Benchmark for CeP5O14 (Pmna)

Volume. Calculations give 13.28 Å³/atom with r2SCAN+U. Experiment gives 13.10 Å³/atom (293 K, diffraction).